DFT results

Formula, Space group, Case, Method, Result, lab value
PbGe7, No. 25, -, AM05, density of states within about 0.2 eV of the Fermi energy 0.078 states/eV per atom, -
Ga2PAs, No. 156, +3% biaxial strain in the (0001) plane, DFT-PBEsol, strain energy 19.76 meV atom⁻¹; ⟨σ∥⟩ (tension positive) 4.835 GPa, -
AgCrSeTe, No. 160, -, SevenNet-0 (machine-learned potential), heat of formation -0.28 eV atom⁻¹, -
Al4P3As, Cm, -, GFN1-xTB (tight binding), lowest zone-center optical phonon frequency (negative if imaginary) 72.86 1/cm, -
GeSiCSn, Pmm2, at 4 GPa, rev-vdW-DF2, density of states within about 0.2 eV of the Fermi energy 0.268 states/eV per atom; average band velocity magnitude at EF 8.473 10⁵ m/s, -
double perovskite caesium silver antimony bromide, -, -, PET-OMat-S (machine-learned potential), longitudinal sound velocity vl (polycrystalline) 2.724 km/s; polycrystalline transverse sound velocity 1.304 km/s; elastic Debye temperature θD 131.3 K, -
InScN2, No. 156, -, LAK, V/N 15.5 A^3/atom, -
wurtzite aluminium nitride, No. 186, -, AM05, K0 201 GPa, bulk modulus = 207.9 GPa (wurtzite)